Calculated properties

We ran DFT (LDA) on Sc3YN (Pm-3m) and found that its formation energy from the elements is -0.83 eV/atom.
When NaCl-type CaTe is calculated with PBE+D3(BJ), the calculated direct gap E_g,dir is 2.553 eV.
When CdSb2O6 (P-31m) is calculated with AM05, the average electron effective mass is 0.20 m_e.
We ran DFT-PBEsol on Ti2VCN2 (I4mm) and found that its electronic density of states near the Fermi level (within about 0.2 eV) is 0.436 states/eV per atom, its polycrystalline shear modulus in the Voigt-Reuss-Hill approximation is 204.7 GPa, its Young's modulus (Voigt–Reuss–Hill average) is 500.5 GPa, its elastic tensor component C11 is 562.0 GPa, its elastic tensor component C12 is 225.6 GPa and its elastic tensor component C13 is 124.8 GPa.
When CaC2-type BaO2 (+2.4% biaxial strain in the (001) plane, other dimensions held) is calculated with vdW-DF2 (remark: without LO-TO splitting), the highest Γ-point phonon frequency is 770 cm⁻¹. As measured, unstrained BaO2 (I4/mmm) has a highest zone-centre phonon of 843 cm⁻¹ (powder, Raman).
We ran PET-OMat-S (machine-learned potential) on VFeBi (F-43m) and found that its mean atomic volume is 17.4 Å³ per atom.
When SnSi3 (Fmm2) (+0.5% biaxial strain in the (001) plane) is calculated with GFN1-xTB (tight binding), the strain energy is 0.417 meV/atom and the average in-plane stress (tensile positive) is 0.540 GPa.
We ran DFT-PBEsol on fcc La (Fm-3m) and found that its electronic density of states near the Fermi level (within about 0.2 eV) is 1.856 states/eV per atom and its average v_F is 4.340 10⁵ m/s.
When rock-salt AgCl is calculated with PW91, the calculated band-gap energy is 0.89 eV. In the lab, it shows a band gap of 3.25 eV (0 K, indirect).
We ran DFT-PBEsol on AgGaSn (R3m) and found that its elastic tensor component C44 is 12.28 GPa.
When Li3AgBr4 (Pm-3m) is calculated with DFT-PBEsol, the mean atomic volume is 21.2 Å³ per atom.
When Zr2HfC (P63/mmc) (on the lattice of Zr2RuC) is calculated with DFT-PBEsol, the electronic density of states near the Fermi level (within about 0.2 eV) is 0.399 states/eV per atom.
We ran DFT-PBE on AlB3N4 (Cm) and found that its mean atomic volume is 7.1 Å³ per atom.
When IrCuAl (P3m1) is calculated with SevenNet-0 (machine-learned potential), the bulk elastic modulus is 197 GPa.
We ran DFT-PBEsol on ZrSc2B6 (R-3m) and found that its electronic density of states near the Fermi level (within about 0.4 eV) is 0.255 states/eV per atom, its polycrystalline shear modulus in the Voigt-Reuss-Hill approximation is 220.2 GPa, its Young's modulus (Voigt–Reuss–Hill average) is 493.7 GPa, its frequency of the highest optical mode at Γ in the computed cell is 813.1 cm⁻¹, its energy of mixing ΔE_mix (reference states: ZrB2 and ScB2, both in space group P6/mmm) is -0.195 meV/atom and its Poisson's ratio (Voigt–Reuss–Hill average) is 0.121.
We ran PET-OMat-S (machine-learned potential) on face-centered cubic Ag and found that its mean atomic volume is 17.9 Å³ per atom. In experiments on it, the volume is 16.87 Å³/atom (diffraction).